formula	symmetry	case	theory	remark	result	measured
Pb4GeS4Se	R3m	-	r²SCAN+rVV10	-	me* 0.17 m₀	-
TiMoRu3Ni3	P4mm, tetragonal	-	WC	-	D(E) averaged from about 0.2 eV below to about 0.2 eV above EF 0.782 states/eV per atom	-
TaVCSi	P-3m1, trigonal	-	rMS-RPBEl	-	cell volume per atom 13 Å³/atom	-
defect chalcopyrite CdAl2Te4	I-4, tetragonal	-	r2SCAN	without LO-TO splitting	top zone-centre optical mode 325 cm^-1	-
NbV2MoB4	Amm2, orthorhombic	-	r2SCAN	-	electrical resistivity at 300 K 13 μΩ cm	-
ordered KAl0.5In0.5Te2	I-42m, tetragonal	-	r²SCAN+D3(BJ)-ATM	-	ΔHf -0.9 eV/atom	-
Sr3Bi2Se6	R-3m, rhombohedral	-	DD-r²SCANH	-	calculated direct gap Eg,dir 1.486 eV	-
KLiO	Cmce, orthorhombic	strained +0.75% in shear between [100] and [010]	evGW0@r²SCAN	-	calculated band-gap energy 5.1 eV	-
Cs3OI	Pm-3m, cubic	-	PBEsol	-	K0 17 GPa	-
SrCu2O2	I41/amd	-	r2SCAN	doubtful: two programs disagree under PBEsol	crystal density 5.592 g/cm^3; c 9.843 Å	density 5.51 g/cm³ (single crystal, direct density measurement), a = 5.48, c = 9.82 Å
MgGa2SnAs4	I-42m, tetragonal	-	PBEsol	without LO-TO splitting	top zone-centre optical mode 319 cm^-1	-
ordered AlP0.125As0.75Sb0.125	R3m, rhombohedral	-	PET-OMat-S (machine-learned potential)	-	c44 33.86 GPa; νH 0.255; Vickers hardness (empirical model) 5.749 GPa; aggregate compressional wave velocity VP 5.719 km s⁻¹; transverse acoustic velocity vT in polycrystalline form 3.278 km s⁻¹; elastic-constant Debye temperature TD 376.0 K	-
CaPb2F6	Immm, orthorhombic	-	SevenNet-0 (machine-learned potential)	-	K0 64 GPa	-
ScBiSb2Se2Te4	Pm	+1% biaxial strain in the (010) plane	rVV10	without LO-TO splitting	top zone-centre optical mode 210 cm^-1	-
BeAg2TiS4	I-42m, tetragonal	-	LDA	doubtful	average ε∞ 9.537; directionally averaged long-wavelength refractive index 3.088	-
LiCuH	P4/mmm, tetragonal	-	PET-OMat-S (machine-learned potential)	doubtful: it relaxed to a cell whose proportions differ from the given one's by over 8%	polycrystalline shear modulus in the Voigt-Reuss-Hill approximation 29.69 GPa; VRH-averaged elastic modulus E 77.69 GPa; c11 113.8 GPa; c12 84.78 GPa; c13 42.40 GPa; c33 76.33 GPa	-